First-principles data

Ho3GaO6 (Cmc21), (110) surface
functional: r²SCAN
E$_{surf}$: 1.16 J/m^2

TlCuZrTe3 (Cmcm)
functional: HSE
calculated band-gap energy: 0.30 eV

NbGe (Immm), (031) surface
functional: r²SCAN
E$_{surf}$: 1.77 J/m^2

Mo$_3$Ir (Pm$\bar{3}$n, cubic), (321) facet
functional: r²SCAN
E$_{vac}$ − E$_F$: 4.29 eV

GaAsSe (Pnma, orthorhombic)
functional: the study of doping limits (r2SCAN+rVV10, against HSE06's band edges)
n-type doping limit below the CBM: 0.43 eV
E$_{pin}$(p-type) − E$_{VBM}$: -0.19 eV
minimum of the electron and hole doping limits: -0.19 eV

ScCuSn (P63mc)
functional: r²SCAN
G-modulus: 62 GPa
elastic modulus (E): 152 GPa

BiSc4Te3 (I4/mmm)
functional: r2SCAN+rVV10
net spin moment: 0.00 Bohr magnetons per atom

Ba2O(SO4) (P21/c)
functional: HSE
calculated minimum direct energy gap: 4.98 eV
calculated electronic band gap E$_g$ with SOC included: 4.97 eV

PdGaSn (F-43m), (111) surface
functional: r²SCAN
molecular H$_2$O adsorption energy (DFT, r2SCAN): -0.41 eV

spiroffite-type Co$_2$Te$_3$O$_8$
functional: r2SCAN (on a learned potential's structures, which DFT didn't relax again where its forces were small, with any size correction from that potential's own relaxations)
lowest energy barrier for long-range migration of interstitial Cu: 0.854 eV

Mn2Al3 (P4132)
functional: r²SCAN
site magnetic moment (max.): 2.67 μ_B
magnetization: 0.00 T
unsigned degree of spin polarisation at E$_F$: 0.00 %
magnetic energy difference ΔE = E$_{other}$ − E$_{FM}$ (lowest-energy other order): -131 meV per magnetic atom

CaPdCu (Imma, orthorhombic), (110) facet
functional: r²SCAN
E$_{vac}$ − E$_F$: 3.08 eV

HfZr$_5$BC$_5$ (C2/m, monoclinic), no spin
functional: r²SCAN
heat of formation: -0.91 eV/atom

Ho$_5$Tl$_4$ (P6$_3$/mcm, hexagonal), (21$\bar{3}$2) facet
functional: GGA-PBEsol
E$_{surf}$: 1.15 J/m^2

Sc$_3$OsC$_4$ (Immm, orthorhombic)
functional: r2SCAN+rVV10
volume: 11.4 Å³ per atom
lab value: volume 11.51 Å³/atom (293 K, diffraction)

Ni31Ir (I4/mmm)
functional: r²SCAN
K$_0$: 223 GPa

PbCu$_3$S$_4$ (I$\bar{4}$2m, tetragonal)
functional: r²SCAN
K$_0$: 75 GPa

GeS$_2$ (I$\bar{4}$2d, tetragonal), Cu interstitial
functional: the study of a defect (r2SCAN, against HSE06's band edges, with one trapped carrier's self-interaction removed)
E$_f$(defect) at E$_F$ = (E$_V$ + E$_C$)/2 for the most favorable chemical potentials: 0.49 eV
formation energy of the interstitial with the Fermi level at midgap, referenced to the pure element: 0.12 eV

rock salt GeTe, neutral Te vacancy
functional: r2SCAN+rVV10 with the RPA's correction
tellurium vacancy energy E$_{vac}$ with the random-phase approximation (RPA) correction: 2.39 eV

MnSn$_2$Te$_4$ (R$\bar{3}$m, rhombohedral)
functional: r2SCAN+rVV10
E$_{exf}$: 21.0 meV/Å^2
exfoliation energy without dispersion correction: 5.8 meV/Å^2

CO$_2$ (P4$_2$/mnm, tetragonal)
functional: r2SCAN+rVV10
volume: 13.5 Å³ per atom
lab value: CO2 (Pa-3): volume 14.82 Å³/atom (150 K, diffraction)

In$_5$Sn$_2$Bi$_5$ (C2/m, monoclinic), (201) facet
functional: RPBE
remark: perhaps lowered by a distortion
E$_{surf}$: 0.19 J/m^2

Sc8Co8Ga39 (I4/mmm), no spin
functional: r²SCAN
heat of formation: -0.43 eV/atom

Ir$_3$AsSe$_7$ (R3, rhombohedral), (11$\bar{2}$0) facet
functional: r2SCAN+rVV10
remark: may be polar
E$_{surf}$: 1.42 J/m^2

TcCd11As24 (C222)
functional: r2SCANh
volume: 25.0 Å³ per atom

Ba$_3$Lu$_2$O$_6$ (I4/mmm, tetragonal)
functional: r2SCAN+rVV10
K$_0$: 100 GPa

Ca3NF3 (Pm-3m)
functional: HSE
calculated minimum direct energy gap: 3.41 eV

Co$_3$Ni (P6$_3$/mmc, hexagonal), C interstitial
functional: r²SCAN
C binding energy (one added atom): -1.34 eV
relaxation volume Ω$_{rel}$ of an interstitial carbon atom: 8.2 Å3
ΔM$_{tot}$ of the cell on adding one C atom: 0.43 μ_B

Ba$_3$H$_5$I (Cmcm, orthorhombic)
functional: r2SCAN+rVV10
net spin moment: 0.00 Bohr magnetons per atom

Na$_2$Ge$_3$P$_3$ (C2/m, monoclinic)
functional: the study of doping limits (r2SCAN, against HSE06's band edges)
n-type doping limit below the CBM: 0.36 eV
E$_{pin}$(p-type) − E$_{VBM}$: 0.11 eV
max(n-type doping limit below CBM, p-type doping limit above VBM): 0.36 eV

LiTaO2 (P63/mmc), neutral Ta vacancy
functional: r²SCAN
M$_{tot}$(with vacancy) − M$_{tot}$(pristine): 1 μ_B

Ba$_3$Sn$_2$ (R$\bar{3}$, rhombohedral), (02$\bar{2}$1) facet
functional: r²SCAN
E$_{surf}$: 0.46 J/m^2